DFT results

Within HSE06, the gadolinium erbium vanadium oxide GdErV2O8 in I-4m2, no. 119 is found to have a theoretical band gap of 0.00 eV. intermetallic NbMo3 in Cmmm, no. 65 was studied in PW91, where its density of states within about 0.2 eV of the Fermi level equals 0.518 states/eV per atom and its mean Fermi velocity equals 6.751 10⁵ m/s. Within revTPSS, MnCr2S4 in C2/m (+2.4% uniaxial strain along [010]) is found to have a net magnetic moment of 0.14 μB/atom. As measured, unstrained MnCr2S4 (spinel, Fd-3m) has a saturation moment per atom of 0.171 μB (1.5 K, extrapolated to zero field, magnetization). Within rSCAN, Fe in Im-3m, no. 229 (ferromagnetic (110) sheets with alternating magnetization) is found to have a net magnetic moment of 0.00 μB/atom. When Fe (Im-3m) is measured, the saturation moment per atom is 2.22 μB (magnetization). Cs2SiF6 in Fm-3m, no. 225 (uniaxially strained by -2% along [111]) was studied in PET-MAD-S 1.6 (machine-learned potential), where its energy relative to the unstrained cell equals 0.510 meV/atom and its uniaxial stress, positive in tension equals -0.458 GPa. Within PBEsol, the lutetium thallium selenide LuTlSe2 in R-3m, no. 166 (in the unit cell of ScTlSe2) is found to have a lowest optical phonon at the zone centre (negative if imaginary) of 50.79 cm⁻¹. FePO4 in Cmcm (spins ferromagnetic) was studied in r2SCAN, where its net magnetic moment equals 0.83 μB/atom. Within SevenNet-l3i5 (machine-learned potential), ordered In1.5Ga0.5NAs in R3m, no. 160 (remark: without LO-TO splitting) is found to have a highest zone-center phonon frequency of 518 cm-1. the cobalt nickel silicide CoNi2Si6 in P-3m1, no. 164 was studied in GFN1-xTB (tight binding), where its volume equals 14.4 Å³/atom. the tin zinc oxide Sn2Zn3O5 in Imm2, no. 44 was studied in PBEsol, where its hole mass (harmonic mean over directions) equals 0.917 m_e. cubic SnSrO3 in Pm-3m, no. 221 was studied in PBE, where its volume equals 13.8 Å³/atom. Experiment gives SnSrO3 (Pnma) a volume of 13.07 Å³/atom (diffraction). Within PBE, hexagonal close-packed Ti is found to have a resistivity times mean free path, ρλ (in the basal plane) of 12.77 10⁻¹⁶ Ω m² and a resistivity times mean free path, ρλ (along c) of 10.16 10⁻¹⁶ Ω m². CdHgS2 in P3m1 (P3m1 order with 33% unlike pairs) was studied in Stillinger-Weber (force field), where its volume equals 25.0 Å³/atom. the sodium lithium fluoride NaLi2F3 in P2_1/m, no. 11 was studied in PBEsol, where its theoretical band gap equals 7.37 eV. Co3Mn3AsSbP in P-6, no. 174 was studied in rev-vdW-DF2, where its net magnetic moment equals 1.05 μB/atom. ordered Sn0.5Ge0.5Sb2Se4 in R-3m, no. 166 was studied in rVV10, where its volume equals 27.6 Å³/atom.